karrooite (magnesium dititanate) by r²SCAN+D4 → formation energy per atom -3.32 eV/atom; vs lab value: formation enthalpy -2509.3 kJ/mol, or -3.251 eV/atom (298 K, solution calorimetry)
2-manganese tetraphosphide by vdW-DF-cx → formation energy per atom -0.44 eV/atom
stibnite antimony(III) sulfide (Pnma) by optB88-vdW → formation energy per atom -0.33 eV/atom; vs lab value: formation enthalpy -151.7 kJ/mol (298 K, EMF of concentration cells)
C15 ZrFe2 (Fd-3m) by HSE06+D3 → formation energy per atom -0.15 eV/atom; vs lab value: formation enthalpy -75 kJ/mol, or -0.259 eV per atom (give or take 0.021, at 298 K, from a review of thermodynamic studies)
beta-Ti3Au by DFT (LDA) → formation energy per atom -0.43 eV/atom
GdMnO3 (Pnma) by DFT-PBE → formation energy per atom -2.60 eV/atom
RbBiGeS4 (P21/c) by DFT (r2SCAN) → formation energy per atom -0.76 eV/atom
Ti3O5(OH)2 (C2/m) by DFT (LDA) → formation energy per atom -2.79 eV/atom
KB3O5 (P21/c) by revPBE+D3 → formation energy per atom -2.35 eV/atom; vs lab value: K2B6O10 (phase not stated): formation enthalpy -1107.4 kcal/mol (polycrystal, 298 K, solution calorimetry)
lithium tetrahydroborate (Pnma) by rVV10 → formation energy per atom -0.38 eV/atom; vs lab value: formation enthalpy -0.3191 eV/atom (powder, 298.15 K, calorimetry of hydrolysis in aqueous HCl)
cubic potassium manganese trifluoride by PBE0 → formation energy per atom -2.96 eV/atom
Nb5Ga3 (I4/mcm) by revPBE+D3 → formation energy per atom -0.38 eV/atom; vs lab value: formation enthalpy -212 kJ/mol (powder, high-temperature direct synthesis calorimetry)